Within DFT (r2SCAN), Mn2HgS2Te (I-4m2) (remark: not the ground state) is found to have an average volume per atom of 26.6 Å³ per atom.
Mg5Y (Cmmm) was studied in DFT (r2SCAN), where its average DOS within approximately ±0.2 eV of the Fermi level equals 0.547 states/eV per atom.
C4Br2F6Te (C2/c) was studied in r²SCAN+D3(BJ) (remark: doubtful), where its harmonic average of the effective mass of holes over crystal directions equals 2.365 m₀.
Within BEEF-vdW, HfTa2VC3 (R3m) ((0001)-plane biaxial strain: +2%, cell clamped out of plane) is found to have an average DOS within approximately ±0.2 eV of the Fermi level of 0.762 states/eV per atom, an energy relative to the unstrained structure of 14.65 meV atom⁻¹ and a mean in-plane stress σ∥ (positive = tensile) of 9.338 GPa.
CTe2 (Cmce) (1.5 GPa) was studied in HSE06+D3(BJ), where its lowest optical-branch frequency at the BZ center (negative for an imaginary mode) equals 46.15 1/cm.
Within DFT (r2SCAN), Mg3Pt4Ga (P4/mmm) (remark: without LO-TO splitting) is found to have a highest-frequency Γ mode without LO–TO splitting of 319 1/cm.
perovskite KZnF3 (Pm-3m) (+2.4% biaxial strain in the (110) plane) was studied in WC, where its energy relative to the unstrained structure equals 5.257 meV atom⁻¹ and its mean in-plane stress σ∥ (positive = tensile) equals 2.965 GPa.
UAs (Fm-3m) was studied in DFT (LDA), where its K0 equals 109 GPa. Measurements on it find a bulk modulus of 98 GPa (high-pressure X-ray diffraction).
La2Hf2O5Se2 (I4/mmm) (biaxial ε∥ = -1.5%, (001) plane) was studied in DFT (PBEsol), where its harmonic average of the effective mass of holes over crystal directions equals 0.518 m₀, its energy relative to the unstrained structure equals 5.710 meV atom⁻¹ and its mean in-plane stress σ∥ (positive = tensile) equals -3.282 GPa.
Ti3N2 (R-3c) was studied in MACE-MPA-0 (machine-learned potential), where its formation energy per atom equals -1.54 eV/atom.
Within DFT (PBEsol), ScGa2AlN4 (Pm) (6 GPa) (remark: doubtful) is found to have a harmonic average of the effective mass of holes over crystal directions of 1.150 m₀.
Within WC, FeIn (P6/mmm) (120° magnetically ordered state) is found to have a net magnetization of 0.00 μ_B/atom.
Within rSCAN, CsKTeSe (P3m1) (in the CsRbTeSe lattice) is found to have a calculated band gap of 0.93 eV.
LaPtGe2Si (I4mm) was studied in hybrid DFT (HSE06) (remark: without LO-TO splitting), where its highest-frequency Γ mode without LO–TO splitting equals 363 1/cm.
C10H7N3 (P-1) ((010)-plane biaxial strain: +2.4%, cell clamped out of plane) was studied in DFT (LDA), where its calculated band gap equals 2.15 eV.
Within DFT (r2SCAN), Sn3GeSi10 (R3m) is found to have a formation energy per atom of 0.12 eV/atom.